Computed values

paramontroseite vanadium(IV) oxide; PBEsol+DMFT; largest screened d-shell local moment in the paramagnetic phase: 0.707 μ_B; largest instantaneous d-electron local moment: 1.586 μ_B; m*/m_band: 2.138
YPtAg in Cmcm; vdW-DF-cx; D(E) averaged from about 0.2 eV below to about 0.2 eV above EF: 0.416 states/eV per atom
W₂MoSiC₄ in P3m1; HSE06; formation energy from the elements: 0.5 eV atom⁻¹
LiLaSn2O6 in R3; SevenNet-0+D3(BJ) (machine-learned potential); elastic tensor component C44: 60.13 GPa; isotropic Poisson ratio (VRH): 0.302; longitudinal sound speed in the polycrystalline material: 5.757 km s⁻¹; polycrystalline transverse sound velocity: 3.063 km s⁻¹; ΘD (elastic): 437.0 K
Ta₅Rh in P4/mmm, +2% equibiaxial strain in (001); HSE06; calculated energy band gap: 0.0 eV
ordered RbCl₀.₂₅Br₀.₇₅ in Pm3̄m; HSE06; bulk modulus B: 13 GPa
Sn₄Ge₇Pb in P3m1; r²SCAN; lowest ω_opt(Γ) (< 0 if imaginary): 26.23 cm⁻¹
CdAlAsS in R3m; AK13; hole eff. mass (directional harmonic avg.): 0.391 m_e
LiTaRuSn in F4̄3m; PBEsol (remark: without LO-TO splitting); highest optical phonon frequency at Γ: 424 cm⁻¹
ordered Cs₀.₂₅Li₀.₇₅Br in Pm3̄m; PBEsol; volume: 31 Å3/atom
CdGa2O4 in Fd-3m, on the lattice of ZnGa2O4; PBEsol; calculated Eg (direct): 2.385 eV; vs observed: unstrained CdGa2O4 (Fd-3m): band gap = 3.5 eV (powder, diffuse reflectance)
BeZr in Cmcm; HSE06; D(E) averaged from about 0.2 eV below to about 0.2 eV above EF: 1.055 states/eV per atom; Fermi velocity averaged over the Fermi surface: 3.115 10⁵ m/s
ZnAl₂B₆ in P6/mmm; rSCAN; volume: 9 Å3/atom
CaSiAs₂ in I4̄2d; HSE06; calculated Eg (direct): 2.116 eV
Sr2CdO3 in Imm2, +1.6% biaxial strain in the (001) plane; HSE06; calculated Eg (direct): 3.070 eV; strain energy: 4.755 meV atom⁻¹; avg. in-plane stress (+ = tension): 2.936 GPa
Zn2ZrTiN4 in P2/m; HSE06; volume: 11 Å3/atom
PtPd₂ in Cmcm, -1.5% strain applied along the [001] axis; EAM (force field); volume: 15 Å3/atom
ordered HgS₀.₆Te₀.₄ in R3m; GAM; volume: 33 Å3/atom
ZnScGaSe2STe in P1; PBEsol+SOC; me*: 0.79 m_e
Zr₃AgZn₂ in P4/mmm, +1.6% biaxial strain in (001), no Poisson relaxation; PBEsol; lowest ω_opt(Γ) (< 0 if imaginary): 76.94 cm⁻¹
Cs2TlInI4 in P2/m; PBEsol; formation energy from the elements: -1.2 eV atom⁻¹
ordered SiTe₁.₅S₀.₅ in Cm; optPBE-vdW (remark: doubtful: the cell and its end members may not have kept one structure); mixing enthalpy with respect to Ibam SiS₂ and Ibam SiTe₂: 22.89 meV atom⁻¹
FeIr₃ in P4/mmm; BEEF-vdW; D(E) averaged from about 0.4 eV below to about 0.4 eV above EF: 1.111 states/eV per atom; maximum spin magnetic moment on a single atom: 2.712 μ_B
IrPt2Sn in P4/mmm; HSE06; ΘD (elastic): 313.9 K
NaRa₂O₆Br in Fm3̄m; TM (remark: doubtful); hole eff. mass (directional harmonic avg.): 2.489 m_e
Ca3CoC4 in C2/m, +1% biaxial strain in the (100) plane; PET-OMat-S (machine-learned potential) (remark: doubtful: it relaxed to a cell whose proportions differ from the given one's by over 8%); lowest ω_opt(Γ) (< 0 if imaginary): 102.2 cm⁻¹
ordered W₀.₂₅Mo₀.₇₅N in Cmm2; PBEsol (remark: without LO-TO splitting); highest optical phonon frequency at Γ: 585 cm⁻¹
Z phase (TaCrN), -1.5% equibiaxial strain in (001); r²SCAN; lowest ω_opt(Γ) (< 0 if imaginary): 113.6 cm⁻¹
Nb2Pd3 in Immm, +1.5% uniaxial strain along [010]; MACE-MPA-0 (machine-learned potential); lowest ω_opt(Γ) (< 0 if imaginary): 63.33 cm⁻¹
Lu2TeS in R3m; HISS (remark: doubtful: the average over energy may be far from the value at the Fermi level itself, and can even change the other way); D(E) averaged from about 0.2 eV below to about 0.2 eV above EF: 0.135 states/eV per atom
MgCN₂ (magnesium carbodiimide) in R3̄m, +2% strain applied along the [0001] axis; PET-MAD-S 1.6 (machine-learned potential); volume: 11 Å3/atom
CaNiC in P4₂/mmc; SevenNet-0 (machine-learned potential); elastic tensor component C44: 32.37 GPa; isotropic Poisson ratio (VRH): 0.286; longitudinal sound speed in the polycrystalline material: 7.122 km s⁻¹; polycrystalline transverse sound velocity: 3.899 km s⁻¹; ΘD (elastic): 520.8 K